We ran r2SCAN on CeRh2P2 in P4/nmm and found that its volume is 16.5 Å3/atom.
When orthorhombic In3 Mg2 Nd1 Pt3 in Amm2 is calculated with the free ion's multiplets, the μ_eff (free f ion, 300 K) is 3.7 Bohr magnetons.
When monoclinic Cu2SiS3 in Cc (compare: mixture) is calculated with PBEsol, the volume calculated with the PBEsol functional is 17.05 Å3/atom and the PBEsol formation energy is -0.490 eV per atom.
We ran r2SCAN on tetragonal Al1 Ge2 Y2 in P4/mbm and found that its volume is 21.1 Å3/atom.
When orthorhombic B1 H4 Na1 O4 in P212121 is calculated with r2SCAN+rVV10, the heat of formation is -1.62 eV per atom. When B1 H4 Na1 O4 (P-1) is measured, the formation enthalpy is -378 kcal/mol (298 K).
When CsZnBrCl3 in P1 is calculated with r2SCAN, the heat of formation is -1.46 eV per atom.
When monoclinic H1 Mn2 O4 in P21 is calculated with r2SCAN+U, the crystallographic density Dx is 4.75 g/cm^3, the energy above the convex hull of competing phases is 44 meV/atom and the density of states at the Fermi level is 0.14 per eV per atom.
We ran r2SCAN on hexagonal Al1 Li1 O2 in P63mc and found that its ε_elec from r2SCAN is 2.89.
When tetragonal Bi1 Ca2 H1 in P4/nmm is calculated with r2SCAN+rVV10, the crystallographic density Dx is 5.15 g/cm^3, the energy above the convex hull of competing phases is -20 meV/atom and the cohesion energy is 3.29 eV per atom.
When orthorhombic F1 O3 V2 in Cmcm is calculated with r2SCAN+U+rVV10, the net magnetization is 0.50 μ_B/atom.
When monoclinic Br2 Cl6 Mo1 Zr1 in P2 is calculated with r2SCAN+U+rVV10, the heat of formation is -1.44 eV per atom.
We ran PBE on hexagonal Ge2Sb2Te5 in P-3m1 and found that its net magnetization is 0.00 μ_B/atom.
When monoclinic As2 Be2 O7 in Pm is calculated with r2SCAN+rVV10, the heat of formation is -1.74 eV per atom.
When orthorhombic Ca1 Co1 O6 Tc2 in Pmc21 is calculated with r2SCAN+U (remark: the magnetic order is undecided), the maximum local magnetic moment is 2.56 Bohr magnetons, the Js is 0.32 T and the energy of the lowest non-ferromagnetic order relative to the ferromagnetic state is -172 meV per magnetic atom.
We ran r2SCAN on tetragonal Ba1 Ir4 P2 Re2 in P4/mmm and found that its maximum local magnetic moment is 0.29 Bohr magnetons, its Js is 0.02 T, its absolute spin polarisation at the Fermi level is 9 % and its energy of the lowest non-ferromagnetic order relative to the ferromagnetic state is 1.4 meV per magnetic atom.
We ran r2SCAN on orthorhombic Au1 Ge1 Na1 in Pnma and found that its volume is 20.2 Å3/atom. Experiment gives Au1 Ge1 Na1 (Imm2) a volume of 20.09 Å³/atom (diffraction).